Q: What does PBE+D3(BJ) give for the copper selenide CuSe in P4/nmm, No. 129 (under uniaxial strain of -2.25% in the [100] direction) (remark: without LO-TO splitting)?
A: The highest zone-center phonon is 242 cm-1.
As measured, unstrained CuSe (hexagonal CuSe, P63/mmc) has a highest zone-centre phonon of 262 cm⁻¹ (powder, micro-Raman spectroscopy).

Task: estimate the DFT (r2SCAN) result for NaZnCO3F in P-6m2, No. 187 (under 6 GPa).
Answer: lattice constant a 4.776 Å, lattice constant c 3.734 Å, density 3.768 g/cm³, mean distance to the nearest neighbour 1.604 Å, shortest distance from O to its first shell of neighbours 1.279 Å and longest distance from O to its first shell of neighbours 1.279 Å

Q: What does DFT (PBEsol) give for the magnesium cadmium zinc oxide MgCdZn2O4 in P3m1, No. 156 (-3% axial strain along [1-100] at fixed cross-section)?
A: The computed smallest direct gap is 0.373 eV.

Q: What does SevenNet-0+D3(BJ) (machine-learned potential) give for Ru2SnSeS2 in Pc, No. 7?
A: The formation energy is -0.55 eV/atom.